Computed values

formula	space group	system	method	remark	result	lab value
zinc blende cadmium monosulfide	-	-	DFT-HSE06	-	theoretical E_g 2.16 eV	band gap 2.42 eV (sphalerite, 298 K)
diindium trioxide	C2/m	+0.5% [001] uniaxial strain	DFT-PBEsol	-	volume per atom 13.2 Å3/atom	unstrained In2O3 (R-3c): volume 12.61 Å³/atom (diffraction)
ZrTa2Nb2N5	I4/mmm	-	PET-OMAD-S (machine-learned potential)	without LO-TO splitting	highest optical phonon frequency at Γ 628 cm⁻¹	-
BaLaSn2O6	R32	-	SevenNet-l3i5 (machine-learned potential)	-	volume per atom 15.0 Å3/atom	-
Sb2S3	C2/m	-3% biaxial strain in the (001) plane	r2SCAN+D3(BJ)	doubtful	low-frequency dielectric constant 28.5	unstrained Sb2S3 (stibnite, Pnma): static permittivity 15 (in the basal plane, 298 K, at 1 kHz)
ordered Sc0.5In0.5N	R-3m	+1.5% [0001] uniaxial strain	DFT-r2SCAN	-	volume per atom 12.1 Å3/atom	-
Li2AgAl	Fm-3m	-	DFT-PBE	-	D_calc 4.010 g/cm3; mean distance to the closest neighbouring atom 2.715 angstrom; a-axis length 6.269 angstrom; average distance from the Al site to its 8 nearest neighbors 2.715 angstrom	-
YInGaN3	Imm2	-	DFT-PBE	-	D_calc 6.906 g/cm3; mean distance to the closest neighbouring atom 2.231 angstrom; a-axis length 3.268 angstrom; unit-cell edge length b 4.797 angstrom; lattice constant c 9.676 angstrom; average distance from the Ga site to its 6 nearest neighbors 2.263 angstrom	-